Computed values

When Bi2TeSe6 [C2/m] is calculated with r2SCAN+D4, the computed band gap of a free layer is 0.00 eV.
We ran HSE06 hybrid DFT on In2AlP3 [I-4m2] and found that its computed least direct gap is 2.16 eV and its computed band gap with spin-orbit coupling is 2.13 eV.
When Cd3BeSe4 [I-42m] is calculated with r2SCAN meta-GGA, the volume is 25.3 Å³/atom.
When Ba3NiO4 [R-3c] is calculated with HSE06 hybrid DFT, the computed band gap is 3.51 eV.
We ran r2SCAN meta-GGA on MnRuAs2 [Pmn21] and found that its energy of formation is -0.37 eV/atom.
When Ca3Co4Ga4 [I-43m] is calculated with r2SCAN meta-GGA, the bulk modulus is 75 GPa.
When the (100) surface of Ba2Zn(PO4)2 [P21/c] is calculated with r2SCAN meta-GGA, the surface energy is 0.40 J/m2.
When Y3Te2 [Pnma] is calculated with r2SCAN meta-GGA, the net moment is 0.00 μB/atom.
When sulvanite-type Cu3VTe4 [P-43m] is calculated with r2SCAN, of the electrons alone, at long wavelengths, the refractive index is 3.266 and the birefringence is 0.000.
We ran r2SCAN meta-GGA on the neutral point defect V_Cd in HgCd2O3 [R-3m] and found that its change of the net moment by a vacancy is 1.94 μB.
We ran r2SCAN+rVV10 on Zr2GeTe [P63/mmc] and found that its surface energy of the lowest termination of the easiest face is 0.58 J/m² and its work function of the lowest termination of the easiest face is 5.37 eV.
We ran r2SCAN+rVV10 on TiNbTc2 [Fm-3m] and found that its net moment is 0.00 μB/atom.
We ran r2SCAN meta-GGA on a (101)-oriented surface of HfMoSi [Pnma] and found that its work function is 3.85 eV.
We ran HSE06 hybrid DFT on TaSbO4 [Pnna] and found that its computed least direct gap is 4.16 eV, its density is 7.41 g/cm³ and its energy above competing phases is -25 meV/atom. When TaSbO4 (stibiotantalite, Pna21) is measured, the density is 7.583 g/cm³ (synthetic, calculated from X-ray cell). When TaSbO4 (Pna21) is measured, the band gap is 3.7 eV (powder, diffuse reflectance).
We ran HSEsol on CaZn15Be16Te32 [I-4m2] and found that its energy of formation is -0.53 eV/atom.
When CaCuGe3 [P2/m] is calculated with r2SCAN meta-GGA, the energy of formation is -0.31 eV/atom.